Sr4HfPbO8 (P2/m) by DFT (LDA) (remark: doubtful: it includes the strain energy of another functional's geometry) -> formation energy from the elements -2.94 eV atom⁻¹
orthorhombic SnAlV6 (Amm2) by DFT-HSE06 (remark: doubtful: it includes the strain energy of another functional's geometry) -> formation energy from the elements -0.20 eV atom⁻¹
tetragonal NbYSi (P4/nmm) by DFT-r2SCAN -> formation energy from the elements -0.70 eV atom⁻¹
cubic AgNi4La (F-43m) by DFT-r2SCAN -> formation energy from the elements -0.15 eV atom⁻¹
monoclinic ScBi3S3Te3 (Pm) by r2SCAN+D3(BJ)-ATM -> formation energy from the elements -0.77 eV atom⁻¹
orthorhombic ZnAu3 (Cmmm) by DFT-PBEsol -> formation energy from the elements -0.11 eV atom⁻¹
Li2RhO2F (P-3m1) by DFT-r2SCAN -> formation energy from the elements -2.04 eV atom⁻¹
tetragonal CdSc2Si2 (P4/mbm) by MS0 -> formation energy from the elements -0.56 eV atom⁻¹
trigonal Hg3Cd3Se5Te (P3m1) by DFT-PBEsol -> formation energy from the elements -0.36 eV atom⁻¹
orthorhombic GaIn3P3Sb (Pmm2) by PET-OMAD-S (machine-learned potential) -> formation energy from the elements -0.17 eV atom⁻¹
inverse Heusler CoMn2Si by DFT (LDA) (remark: doubtful: it includes the strain energy of another functional's geometry) -> formation energy from the elements -0.32 eV atom⁻¹
ScHf4N4 (I4/m) by DFT-r2SCAN -> formation energy from the elements -1.76 eV atom⁻¹
hexagonal NiBaSe3 (P6_3/mmc) by DFT-PBEsol -> formation energy from the elements -0.90 eV atom⁻¹
tetragonal InCa2 (I4/mmm) by OFR2 -> formation energy from the elements -0.36 eV atom⁻¹
orthorhombic SnAl2O5 (Cmcm) by rev-vdW-DF2 (remark: doubtful: it includes the strain energy of another functional's geometry) -> formation energy from the elements -2.66 eV atom⁻¹
Mg2Nb2Zr (I4/mmm) by DFT-HSE06 -> formation energy from the elements 0.18 eV atom⁻¹
tetragonal GaInRbCsO4 (I-4) by MACE-MPA-0 (machine-learned potential) -> formation energy from the elements -1.76 eV atom⁻¹
CsIrO2 (P-3m1) by optB86b-vdW -> formation energy from the elements -0.89 eV atom⁻¹
tetragonal GaZn2Cd (P4/mmm) by WC -> formation energy from the elements 0.09 eV atom⁻¹
cubic ScAgCsFrCl6 (F-43m) by PBEsol+SOC -> formation energy from the elements -1.85 eV atom⁻¹
monoclinic Zn2CdMg2PbSe6 (Cm) by WC -> formation energy from the elements -0.75 eV atom⁻¹
trigonal In2Sc3BiN6 (P3m1) by SOGGA -> formation energy from the elements -0.84 eV atom⁻¹
orthorhombic ZrO2 (Pnma) by DFT-HSE06 (remark: doubtful: it includes the strain energy of another functional's geometry) -> formation energy from the elements -3.64 eV atom⁻¹; vs observed: ZrO2 (P21/c): formation enthalpy -1101 kJ/mol (at 298.15 K)
trigonal AlInBP3 (P3m1) by MACE-MPA-0 (machine-learned potential) -> formation energy from the elements -0.05 eV atom⁻¹